PBEsol0 gives LuScAl2O6 (I-42m) a computed E_gap of 5.5 eV.

CHGNet 0.3.0 (machine-learned potential) predicts that Hf1 O6 Pb2 Sn1 (Pmm2) (+2.4% (001) biaxial strain) has an energy difference ΔE with respect to the unstrained lattice of 9.185 meV/atom and an average of the two in-plane principal stresses (tension taken as positive) of 4.174 GPa.

r2SCAN meta-GGA predicts that Ag2 Au3 Pd4 Sn3 (P-3m1) (-2.4% (11-20) biaxial strain) has a perpendicular strain ε⊥ along the (11-20) normal of 2.985 %.

HSE06 hybrid DFT predicts that O5 Ti1 W1 (Pm) has a computed minimum vertical band gap of 2.473 eV.

DFT (PBEsol) gives Ge1 Si5 (Imm2) ([001] axis strained uniaxially by +2%) a mean atomic volume of 21 A^3/atom.

DFT (PBE) predicts that 19H-silicon carbide (P3m1) (remark: doubtful: it includes the strain energy of another functional's geometry) has an E_f of -0.2 eV per atom. Measurements on SiC (phase not stated) find a formation enthalpy of -15 kcal/mol, or -0.325 eV/atom (298 K).

DFT (PBE) predicts that O3 Pb1 Ta1 (Pm-3m) has an E_f of -2.0 eV per atom.

DFT-LDA predicts that Co1 Ni1 Pt1 Si6 (P3m1) has a density of electronic states g(E) within roughly 0.2 eV on either side of the Fermi level of 0.193 states/eV per atom.

r2SCAN meta-GGA gives Co1 Ge2 Pd3 Si2 (Pm) a computed E_gap of 0.0 eV.

MACE-MPA-0 (machine-learned potential) predicts that Mo1 O6 Re1 (P42_12) has a mean atomic volume of 14 A^3/atom.

r²SCAN+D3(BJ)-ATM predicts that Ba3 Hf2 Te7 (I4/mmm) has a mean atomic volume of 37 A^3/atom.

HSEsol predicts that YSc3AlN5 (Cm) has a computed E_gap of 1.2 eV.

PBE+U predicts that Mn2 O6 V1 (Cmce) has a magnetic moment of 0.8 μB/atom.

DFT (PBEsol) gives O2 Pb1 Se1 Ti1 (P4mm) (remark: without LO-TO splitting) an ω_max(Γ) of 446 cm⁻¹.

DFT (PBEsol) predicts that Na2Si2Se5 (Cmcm) (-0.75% biaxial strain in the (100) plane) has a hole effective mass mh* harmonically averaged over directions of 0.838 m_0, an energy difference ΔE with respect to the unstrained lattice of 0.405 meV/atom and an average of the two in-plane principal stresses (tension taken as positive) of -0.212 GPa.

DFT (PBEsol) gives Ba2 Co1 Cu1 O6 (P-3m1) ([0001] axis strained uniaxially by -3%) a cell parameter a of 5.653 Å, a cell length c of 4.666 Å, a density of 6.342 g/cc, an average nearest-neighbour interatomic distance of 2.061 Å, a shortest Co–X distance (X in the first shell) of 1.862 Å and a longest center-to-vertex distance in the Co coordination polyhedron of 1.862 Å.

DFT (PBEsol) predicts that YNi2Si2 (I4/mmm) has a mean atomic volume of 15 A^3/atom. Measurements on YNi2Si2 (I4/mmm) find a volume of 14.97 Å³/atom (diffraction).

DFT (PBE) gives InAlAsBi (R3m) (on the lattice of InAlAsSb) an average nearest-neighbour interatomic distance of 2.570 Å and an average nearest-neighbor distance at the 4-coordinate Bi site of 2.755 Å.

DFT (PBEsol) predicts that Co3 Pd1 Si4 (R3) has a cell parameter a of 6.325 Å, a cell length c of 7.875 Å, a density of 7.223 g/cc and an average nearest-neighbour interatomic distance of 2.331 Å.

PW91 gives ordered In0.5Ga0.5Sb (P4/mmm) an E_f of 0.1 eV per atom.

HSE06 hybrid DFT gives ordered WS0.5Se0.75Te0.75 (P3m1) a computed minimum vertical band gap of 0.277 eV.

DFT (PBEsol) gives RuNi2Cu2 (C2/m) (+3% biaxial strain in the (100) plane) a magnetic moment of 0.4 μB/atom.

SevenNet-0 (machine-learned potential) predicts that a 2D slab of Bi1 S1 Sc1 Te2 has a mean 2D Young's modulus of 45.20 N/m.

DFT (PBE) predicts that Co3 Ge2 Nb3 Si1 (P-62m) (-1% (10-10) biaxial strain) has a density of electronic states g(E) within roughly 0.2 eV on either side of the Fermi level of 0.699 states/eV per atom, a spin polarization near EF of 7.23 % and a maximum atom-resolved spin moment of 0.500 μ_B.